First-principles data

rutile SnO2 (space group P42/mnm) by DFT (r2SCAN) => volume 12.1 Å³ per atom; vs measured: volume 11.91 Å³/atom (diffraction)
Mg$_{4}$MnSe$_{4}$Te (space group I$\bar{4}$, #82) by DFT (r2SCAN) => volume 27.4 Å³ per atom
BiCdGaTe (space group R3m, #160) by PET-OMAD-S (machine-learned potential) => elastic constant C44 14.30 GPa, Poisson's ratio (Hill average) 0.321, longitudinal speed of sound in a polycrystal 3.077 km/s, transverse speed of sound in a polycrystal 1.580 km/s, elastic Debye temperature 164.5 K
Rb$_{2}$Sb$_{2}$Si (space group Ibam, #72) by DD-RSH-CAM => calculated smallest direct gap 1.678 eV